{"compound": "PbZrO4", "space_group": "P2/c", "method": "DFT-HSE06", "calculated direct gap Eg^dir [eV]": 3.43}
{"compound": "EuLaNbO6Sr", "space_group": "P-1, No. 2", "method": "DFT-HSE06", "calculated direct gap Eg^dir [eV]": 1.71}
{"compound": "NiTeO4", "space_group": "P21/c", "method": "DFT-HSE06", "calculated direct gap Eg^dir [eV]": 2.58}
{"compound": "CuGaSeS", "space_group": "Cc", "method": "DFT-HSE06", "calculated direct gap Eg^dir [eV]": 1.74, "density [g cm⁻³]": 4.95, "signed distance to the hull of all other phases (positive above) [meV atom⁻¹]": 6, "expt.": "CuGaSeS (I-42d): optical gap 1.92 eV (temperature not clearly stated, probably 77 K, absorption)"}
{"compound": "Gd6O12W", "space_group": "R-3, No. 148", "method": "DFT-HSE06", "calculated direct gap Eg^dir [eV]": 4.46, "calculated band gap with SOC [eV]": 4.27}
{"compound": "Ag2AsCuO4", "space_group": "P1, No. 1", "method": "DFT-HSE06", "calculated direct gap Eg^dir [eV]": 1.66, "calculated band gap with SOC [eV]": 1.03}
{"compound": "LaSb3S6", "space_group": "P21/m", "method": "DFT-HSE06", "calculated direct gap Eg^dir [eV]": 1.61}
{"compound": "monoclinic MoO6Y2", "method": "r²SCAN0", "calculated direct gap Eg^dir [eV]": 4.61, "density [g cm⁻³]": 5.43, "signed distance to the hull of all other phases (positive above) [meV atom⁻¹]": -45}
{"compound": "cristobalite-type boron phosphate", "method": "DFT-HSE06", "calculated direct gap Eg^dir [eV]": 9.77}
{"compound": "tetragonal potassium borohydride", "method": "DFT-HSE06", "calculated direct gap Eg^dir [eV]": 7.41}
{"compound": "Ho3NTe3", "space_group": "P21/c", "method": "DFT-HSE06", "remark": "4f levels left out", "calculated direct gap Eg^dir [eV]": 1.83}
{"compound": "Ga2GeS", "space_group": "I-42d, No. 122", "method": "HSEsol", "calculated direct gap Eg^dir [eV]": 1.61, "density [g cm⁻³]": 4.69, "signed distance to the hull of all other phases (positive above) [meV atom⁻¹]": 20}
{"compound": "CaAl2P2", "space_group": "P63/mmc", "method": "DFT-HSE06", "calculated direct gap Eg^dir [eV]": 2.47}
{"compound": "MgSnAsP", "space_group": "Cc", "method": "DFT-r2SCAN", "calculated direct gap Eg^dir [eV]": 1.34}
{"compound": "Ti2(PO4)2(SO4)", "space_group": "Pc", "method": "DFT-HSE06", "calculated direct gap Eg^dir [eV]": 4.57}
{"compound": "phoenicochroite (basic lead chromate)", "method": "r²SCAN0", "calculated direct gap Eg^dir [eV]": 4.13, "density [g cm⁻³]": 7.04, "signed distance to the hull of all other phases (positive above) [meV atom⁻¹]": 55, "expt.": "density 7.01 g/cm³ (phoenicochroite)"}
{"compound": "cubic rubidium hexafluorogermanate", "method": "DFT-HSE06", "calculated direct gap Eg^dir [eV]": 8.64, "density [g cm⁻³]": 3.64, "signed distance to the hull of all other phases (positive above) [meV atom⁻¹]": -63}
{"compound": "orthorhombic antiperovskite OSiSr3", "method": "DFT-HSE06", "calculated direct gap Eg^dir [eV]": 0.76, "calculated band gap with SOC [eV]": 0.75, "expt.": "band gap 0.84 eV (powder, diffuse reflectance)"}
{"compound": "MgS8V4", "space_group": "F-43m, No. 216", "method": "DFT-HSE06", "calculated direct gap Eg^dir [eV]": 1.65}
{"compound": "Gd2SiO5", "space_group": "P21/c", "method": "DFT-HSE06", "calculated direct gap Eg^dir [eV]": 6.60, "calculated band gap with SOC [eV]": 6.38, "expt.": "band gap 5.95 eV (monoclinic, single crystal), band gap 5.95 eV"}
{"compound": "Ba4Hf3O10", "space_group": "I4/mmm, No. 139", "method": "PBE0", "calculated direct gap Eg^dir [eV]": 6.05, "calculated band gap with SOC [eV]": 5.91, "density [g cm⁻³]": 7.88, "signed distance to the hull of all other phases (positive above) [meV atom⁻¹]": 0}
{"compound": "Cd5Se4Te", "space_group": "P3m1, No. 156", "method": "DFT-HSE06", "calculated direct gap Eg^dir [eV]": 0.86, "expt.": "CdSe0.8Te0.2 (alloy, P63mc): band gap 1.56 eV (film, optical absorption)"}
{"compound": "zinc thiogallate", "space_group": "P-42m, No. 111", "method": "DFT-HSE06", "calculated direct gap Eg^dir [eV]": 3.17}
{"compound": "Al5La3O12 garnet", "method": "DFT-HSE06", "calculated direct gap Eg^dir [eV]": 5.20}